First-principles data

intermetallic TiTaMnIr, slab model of the (110) surface, thickness: approx. 9 Å by SCAN+rVV10 => calculated E_g 0.0 eV
intermetallic TaRh (space group Pmma), (100) slab, 13.6-Å-thick slab by GGA-PBEsol => calculated E_g 0.0 eV [lab value: bulk TaRh (phase not stated): band gap 0 eV (a metal, no gap)]
CuCNSe (space group R3m) by GW (G₀W₀@PBEsol) => calculated E_g 2.7 eV
intermetallic Y₂Pt₂In₃ (space group C2/m), (001) slab, 6.8-Å-thick slab by HSE => calculated E_g 0.0 eV
intermetallic InAuNiSn (space group C2/m), (010) slab, 8.3-Å-thick slab by SOGGA => calculated E_g 0.0 eV
Sr₂ZnGeN (space group P2₁/m), (010) slab, 7.5-Å-thick slab by HISS (remark: doubtful) => calculated E_g 0.3 eV
intermetallic W₅Ag₂ (space group C2/m), (100) slab, 9.2-Å-thick slab by r2SCAN+SOC => calculated E_g 0.0 eV
chalcostibite CuSbS₂ by HSE => calculated E_g 1.7 eV [lab value: band gap 1.4 eV (powder, diffuse reflectance)]
AgBr3 (space group R-3m), (11-20) surface, 12.5 Å film by revTPSS => calculated E_g 0.6 eV
intermetallic Mn₂CoZn (space group P4mm), (110) slab, 6.0-Å-thick slab by HSE => calculated E_g 0.0 eV
Sr2OTe (space group Cmcm), (110) surface, 8.1 Å film by HSE => calculated E_g 2.9 eV
ordered AlP₀.₅As₀.₅ (space group P4/mmm) by GGA-PBEsol => calculated E_g 0.0 eV
intermetallic IrRh₂In₄ (space group R3̄m), (101̄1) slab, 11.5-Å-thick slab by optB88-vdW => calculated E_g 0.0 eV
LaRhSi₂ (lanthanum rhodium silicide) (space group P2₁/m), (100) slab, 8.8-Å-thick slab by HSE => calculated E_g 0.0 eV [lab value: bulk LaRhSi2 (oC16 (CeNiSi2 type), Cmcm): band gap 0 eV (a metal, no gap)]
CuWO4 (space group P21/c), (001) surface, 7.9 Å film by HSE (remark: not the ground state) => calculated E_g 3.1 eV [lab value: bulk CuWO4 (P-1): band gap 2.3 eV]
Sc₂Co₃Ge (scandium cobalt germanide) (space group P6₃/mmc) by HSE => calculated E_g 0.0 eV